[PET-OMat-S (machine-learned potential)] rhombohedral Ni₃SO₆ in R3 (remark: without LO-TO splitting): top optical phonon = 704 cm-1
[DFT (PBEsol)] monoclinic scandium aluminate (ScAlO₃) in Cm: energy of formation = -3.24 eV/atom
[SevenNet-0 (machine-learned potential)] rhombohedral CoNi₄Si₁₀ in R-3m: volume = 13.3 Å³/atom
[PBE+D3(BJ)] HgO in Imm2 (remark: doubtful): density = 10.28 g/cm³, mean distance to the nearest neighbour = 2.169 Å, lattice constant c = 4.595 Å, shortest distance from Hg to another atom = 2.169 Å; vs observed: a = 3.311, b = 5.526, c = 3.526 Å (diffraction, on the paper's own axes); HgO (Pnma): density = 11.14 g/cm³ (298 K)